DFT results

r²SCAN predicts that the (010) face of orthorhombic VGaB [Cmcm, No. 63] has a WF of 3.8 eV.

r²SCAN+rVV10 gives the (110) face of monoclinic KInS2 [C2/c, No. 15] (against: water) (remark: a learned potential puts a cut that couldn't be used 0.09 J/m² lower) a semilocal ionisation potential IP = E_vac − EV of 5.85 eV and a depth of the conduction band minimum below the vacuum level in semilocal DFT of 3.11 eV.

r²SCAN gives trigonal Al35P36H3 [P3m1, No. 156] a magnetic moment of 0.0 μ_B/atom.

HSE06 gives orthorhombic La2Se2S [Pnma, No. 62] a theoretical lowest direct bandgap of 1.10 eV and a theoretical Eg^SOC of 1.06 eV.

r²SCANh gives kesterite-type Cu2ZnGeS4 a theoretical Eg of 1.8 eV. Measurements on it find a band gap of 2.25 eV (single crystal, spectroscopic ellipsometry at room temperature).

HSE06 predicts that rhombohedral Lu3ScO6 [R-3, No. 148] has a theoretical lowest direct bandgap of 5.95 eV.

r²SCAN+U gives triclinic KV15F48 [P-1, No. 2] a theoretical Eg of 0.0 eV.

HSE06 gives cubic NaMg3AlTe5 [P2_13, No. 198] a theoretical Eg of 3.0 eV.